## TiTa2Mo in #71
LAK results
density of states within about 0.2 eV of the Fermi energy: 1.039 states/eV per atom
average band velocity magnitude at E_F: 3.814 10⁵ m/s

## Mn2Ru3Pt2Ni3 in P4/mmm
v2-sregTM results
remark: doubtful
computed band gap: 0.00 eV

## Pd4Ag2ZnGa in #123, at the lattice parameters of Pd4Ag2ZnHg
PET-MAD-S 1.6 (machine-learned potential) results
elastic tensor component C44: 46.62 GPa
Hill-averaged Poisson ratio: 0.323
longitudinal wave speed c_L in a polycrystal: 3.691 km s⁻¹
transverse acoustic velocity v_T in polycrystalline form: 1.888 km s⁻¹
Debye temperature (elastic): 249.8 K

## Mo6AlSi in #123
DFT-PBEsol results
density of states within about 0.2 eV of the Fermi energy: 0.839 states/eV per atom

## KHgCl3 in #221
DFT (LDA) results
remark: without LO-TO splitting
highest optical phonon frequency at Γ: 264 cm^-1

## ZrTi6Sn4 in #166, +1% (0001) biaxial strain
DFT (r2SCAN) results
atomic volume: 19.6 Å3/atom

## ZnFe2O4 in #141
MS-B86bl results
largest local spin magnetic moment μ_spin: 4.018 Bohr magnetons
experiment: ZnFe2O4 (Fd-3m): ordered moment 3 μB (single crystal, for Fe, 6 K, single-crystal neutron diffraction)

## Hf4ZrTiS2Se10 in #1
HLE17 results
computed band gap: 0.54 eV